Computed values

Formula	Symmetry	System	experiment	Theory	Remark	Result
Sc-Zn-Al compound Sc2ZnAl	Fm-3m	(110) surface plane, thickness t = 7.1 Å	-	PET-OMat-S (machine-learned potential)	-	γ_surf 1.2 J/m^2
InGa4As5	Imm2	(100) surface, 8.3 Å film	-	LDA	-	valence band maximum below the vacuum level 5.0 eV
alpha-quartz SiO2	P3221	(0001) surface, 12.7 Å film	bulk SiO2 (quartz, P3121): band gap = 9.0 eV (approximate)	r2SCAN0+D4	-	calculated E_g 6.7 eV
diamond cubic Si	Fd-3m	(111) surface, 6.3 Å film, hydrogen-capped	bulk Si (Fd-3m): smallest direct gap = 3.4 eV (300 K)	rSCAN	-	calculated min. direct gap 2.318 eV
AlGaSb2	Cm	-	-	revPBE	doubtful: it includes the strain energy of another functional's geometry	ΔH_f -0.2 eV/atom
TlBiSeTe	R3m	(11-20) surface plane, thickness t = 4.4 Å	-	PBEsol	-	γ_surf 0.3 J/m^2
silver selenide AgSe	-	slab model of the (110) surface, thickness ≈ 10 Å, Br substituted for the outermost Se	-	PBE	-	average nearest-neighbor distance 2.561 Å; height difference Δz between the highest and lowest atoms 9.177 Å; distance from a substituent to the closest unsubstituted atom of the slab 2.645 Å
aluminum (Al)	Fm-3m	-	volume = 16.41 Å³/atom (diffraction)	PBE	-	atomic volume 17 Å3/atom
ordered Sn0.5Ge0.5O2	I41/a	-	-	PBE	-	ΔH_f -1.5 eV/atom
LiSbSe2	Cm	(010) surface, 11.4 Å film	-	HSE06@PBE	-	calculated E_g 1.1 eV
Mg2SnSiN4	I-4	-	-	PBE	-	unit-cell edge length a 4.738 Å; cell parameter along the c axis 8.889 Å; volumetric mass density 4.184 g/cm³; average nearest-neighbor distance 1.897 Å; average distance from Mg to its 4 nearest neighbors 2.109 Å
In2PAs	Pmn21	Sb substituting for As, 1 in 8	-	HSE06	-	calculated width of the largest electronic gap close to E_F 0.877 eV; calculated electronic gap between occupied and empty levels 0.877 eV
tantalum niobium carbide TaNbC	P31m	-	-	PET-MAD-S 1.6 (machine-learned potential)	-	atomic volume 14 Å3/atom
HfSTe	P3m1	nanosheet, 1-layer slab	-	PBE	-	electronic DOS in a window of about ±0.2 eV centered on the Fermi energy 0.205 states/eV per atom
ordered Hf0.25Zr0.25Ti0.5N	R-3m	(11-20) surface plane, thickness t = 7.8 Å	-	PBEsol	-	electronic DOS in a window of about ±0.2 eV centered on the Fermi energy 0.539 states/eV per atom
InAlPAs	R3m	neutral As interstitial, 28-atom cell, from the pure elements	-	MACE-MPA-0 (machine-learned potential)	-	energy of formation 2.3 eV
Ga2AsBi	R3m	(11-20) surface plane, thickness t = 8.5 Å	-	vdW-DF-cx	-	electron affinity χ 3.7 eV
lead hafnium sulfide PbHfS3	Pnma	-	-	PBE	doubtful: it includes the strain energy of another functional's geometry	ΔH_f -1.2 eV/atom
1T-niobium disulfide	P-3m1	at a (0001) biaxial strain of +1%	NbS2 (P-3m1): a = 3.42, c = 5.938 Å (film, 293 K, synchrotron powder XRD)	PBE+D3(BJ)	-	unit-cell edge length a 3.350 Å; cell parameter along the c axis 5.706 Å
Hf2ZrTiS8	C2/m	sheet, 2 layers	-	PBE+D3(BJ)	-	cleaving energy 0.5 J/m^2
PbSi2Ge3	Imm2	(010) surface plane, thickness t = 18.3 Å	-	PBEsol	-	electronic DOS in a window of about ±0.2 eV centered on the Fermi energy 0.174 states/eV per atom
ordered Sc0.5Al0.5N	Cm	-	-	r2SCAN	-	ΔH_f -1.8 eV/atom
ordered YSc2In0.5Ga0.5N4	Pm	-	-	PET-OMAD-S+D3(BJ) (machine-learned potential)	-	G_Hill 116.3 GPa; Young's modulus (Voigt–Reuss–Hill average) 291.2 GPa; highest phonon frequency at q = 0 for the cell used in the calculation 651.4 cm-1; mixing enthalpy with respect to R3m YSc2InN4 and R3m YSc2GaN4 8.743 meV/atom; Poisson's ratio (Voigt–Reuss–Hill average) 0.252; longitudinal wave velocity of the polycrystalline aggregate 7.737 km s⁻¹
ordered SrHf0.5Zr0.5O3	I4/m	(100) surface plane, thickness t = 11.5 Å	-	r2SCAN	-	electron affinity χ 1.8 eV
Bi2Te2Se	R-3m	nanosheet, 2 layers thick	-	PBE0@PBE	-	valence band maximum below the vacuum level 5.5 eV
W3Ge2Si4	C2/m	-	-	PBE	doubtful: it includes the strain energy of another functional's geometry	ΔH_f -0.1 eV/atom
TiVSi4	Amm2	(010) surface, 3.5 Å film	-	PBEsol	-	vacuum work function 4.6 eV
PtPdGeSi	P21/m	-	-	PET-MAD-S 1.6 (machine-learned potential)	-	atomic volume 16 Å3/atom
HfZrCN	R3m	point defect Hf_Zr×, supercell of 28 atoms	-	revPBE	-	electronic DOS in a window of about ±0.4 eV centered on the Fermi energy 0.235 states/eV per atom
Ni-W compound NiW	P4/mmm	(110) surface plane, thickness t = 7.5 Å	-	PBEsol	-	vacuum work function 4.5 eV
HfTa2C3	I4/mmm	(001) surface, 20.2 Å film	-	rev-vdW-DF2	-	calculated E_g 0.0 eV
InAl2PAs2	Imm2	(100) surface plane, thickness t = 4.1 Å	-	rSCAN	-	electron affinity χ 3.7 eV